First-principles data

At the HSE06@PBE level, N substituting for O (site 2 of 2) in GeSiO4 in C2221 (6.25% N) shows a theoretical energy gap between occupied and unoccupied states of 3.004 eV, a total spin moment per cell of 1 μ_B and a largest single-site spin moment (m_max) of 0.295 μ_B.
According to r2SCAN, NiPtRu2 (110) in P4mm (3.8 Å film) (remark: doubtful: it includes the strain energy of another functional's geometry) has a surface energy of 2.61 J/m².
According to PBEsol, Ni2Pd3VSi3 in Amm2 has a theoretical band gap of 0.00 eV.
Measurements on PbO (P4/nmm) find a smallest direct gap of 2.84 eV (300 K, optical absorption). At the GLLB-SC level, beta-plumbous oxide in Pbcm shows a theoretical Eg (direct) of 3.942 eV.
At the PBE level, FeCo (11-20) in P-6m2 (8.7 Å film) (remark: doubtful) shows a N(E) within ~0.2 eV of EF of 0.929 states/eV per atom and a spin polarization near the Fermi level of -72.90 %.
According to AM05, a neutral N monovacancy (site 3 of 4) in Al2GaInN4 in Pm (32-atom cell) (remark: doubtful: the moment doesn't fit the electron count, so bands are partly filled on this k-mesh) has a total spin moment per cell of 0.690 μ_B and a largest single-site spin moment (m_max) of 0.159 μ_B.
At the PBE level, Al2NiCo (110) in P4/mmm (6.1 Å film) shows a surface energy of 1.78 J/m².
According to PET-OMAD-S (machine-learned potential), TaGeC2 (10-10) in P63mc (5.6 Å film) has a surface energy of 1.70 J/m².